Task: estimate the r2SCAN50 result for Bi₂TeO₆ (Cmce) (-3% (100) biaxial strain, out-of-plane dimension fixed).
Answer: calculated energy gap 6.06 eV

Task: estimate the hybrid DFT (HSE06) result for Ti₄CoNi₈Al₃ (P4/mmm) (at 8 gigapascals).
Answer: density of states N(E) averaged over approximately E_F ± 0.4 eV 0.409 states/eV per atom, spin polarisation near the Fermi level 21.95 % and largest single-site spin moment (m_max) 2.020 Bohr magnetons

Q: What does DFT (r2SCAN) give for Mn₄Pd₄Ni (I4/mmm)?
A: The magnetization M is 1.93 μ_B/atom.

Q: What does hybrid DFT (HSE06) give for Mg₂TaPt₄Si₃ (P4̄m2)?
A: The calculated energy gap is 0.00 eV.

Q: What does DFT (r2SCAN) give for Ta₅V₃N₆ (C2/m)?
A: The enthalpy of formation is -1.06 eV/atom.

Task: estimate the MACE-MPA-0 (machine-learned potential) result for HfZr₂VS₈ (C222).
Answer: atomic volume 22.9 Å3/atom

Q: What does DFT (r2SCAN) give for Cs₃Au₂I (P4/mmm)?
A: The unit cell dimension a is 4.412 Å, the c lattice constant is 13.14 Å, the mass density is 5.971 g/cm^3 and the average nearest-neighbor distance is 3.784 Å.

Q: What does DFT (r2SCAN) give for VCr₂InB₄ (Pmmm)?
A: The unit cell dimension a is 2.940 Å, the unit-cell parameter b is 2.960 Å, the c lattice constant is 8.816 Å, the mass density is 6.775 g/cm^3 and the average nearest-neighbor distance is 2.006 Å.

Task: estimate the hybrid DFT (HSE06) result for Ba₂CaUO₆ (Fm3̄m).
Answer: enthalpy of formation -3.23 eV/atom
When Ba2CaUO6 (perovskite type) is measured, the formation enthalpy is -3295.8 kJ/mol (298.15 K, solution calorimetry).

Q: What does DFT (PBEsol) give for A15 Ti₃Ir?
A: The atomic volume is 15.2 Å3/atom.
Experiment gives Ti3Ir (Pm-3n) a volume of 15.64 Å³/atom (diffraction).

Task: estimate the PET-OMat-S (machine-learned potential) result for Fe4CoNi2 (Fmm2) (+2% biaxial strain in the (001) plane).
Answer: atomic volume 11.6 Å3/atom

Q: What does DFT (r2SCAN) give for LaIn₂O₄ (Cmcm)?
A: The calculated energy gap is 0.00 eV.

Q: What does vdW-DF2 give for orthorhombic antiperovskite Ca₃SiO (Pnma) (-1.5% [100] uniaxial strain)?
A: The calculated energy gap is 0.37 eV.
When unstrained Ca3SiO (Pnma) is measured, the band gap is 0.87 eV (powder, diffuse reflectance).

Task: estimate the DFT (r2SCAN) result for Rb₂LaYO₄ (P2/m).
Answer: CBM effective mass 0.63 mₑ

Task: estimate the r2SCAN+D3(BJ) result for C₁₀H₆Te₂ (P1̄).
Answer: CBM effective mass 1.68 mₑ

Task: estimate the SCAN result for KBe₂BO₃F₂ (R32) (remark: doubtful).
Answer: reciprocal of the direction-averaged inverse hole effective mass 2.595 mₑ

Q: What does DFT (LDA) give for ordered In₀.₅Sc₀.₅N (P3̄m1) (P3̄m1 ordering, 25% unlike pairs) (remark: doubtful: it includes the strain energy of another functional's geometry)?
A: The enthalpy of formation is -1.31 eV/atom.

Q: What does hybrid DFT (HSE06) give for AgAlSiS₄ (C2)?
A: The calculated energy gap is 3.16 eV.

Task: estimate the GFN1-xTB (tight binding) result for Ti₃VC₄ (Cmmm).
Answer: G_Hill 130.5 GPa, aggregate Young's modulus Y (VRH) 335.8 GPa, Poisson's ratio (Hill) 0.286, speed of sound (longitudinal, polycrystalline) 8.990 km s⁻¹, v_t (polycrystal) 4.921 km s⁻¹ and θ_D from the mean sound velocity 775.7 K

Task: estimate the HSE06+D3 result for C₇H₇ClO₄ (P1̄).
Answer: calculated direct band gap 3.940 eV

Task: estimate the SevenNet-l3i5 (machine-learned potential) result for MoRhCu₄ (F4̄3m).
Answer: bulk elastic modulus 196 GPa

Q: What does Hartree-Fock give for ordered InAs₀.₇₅Sb₀.₂₅ (P4̄m2)?
A: The calculated direct band gap is 5.653 eV.

Task: estimate the DFT (LDA) result for W₂Si (P3̄1m).
Answer: atomic volume 17.2 Å3/atom

Task: estimate the hybrid DFT (HSE06) result for L12 FePd₃ (-0.8% [110] uniaxial strain).
Answer: density of states N(E) averaged over approximately E_F ± 0.2 eV 0.328 states/eV per atom, spin polarisation near the Fermi level -52.06 %, largest single-site spin moment (m_max) 3.850 Bohr magnetons, total energy per atom referenced to zero strain 0.456 meV per atom and uniaxial stress (+ tensile, − compressive) -1.443 GPa
Experiment gives unstrained FePd3 (Cu3Au type, Pm-3m) an ordered moment of 2.7 μB (for Fe).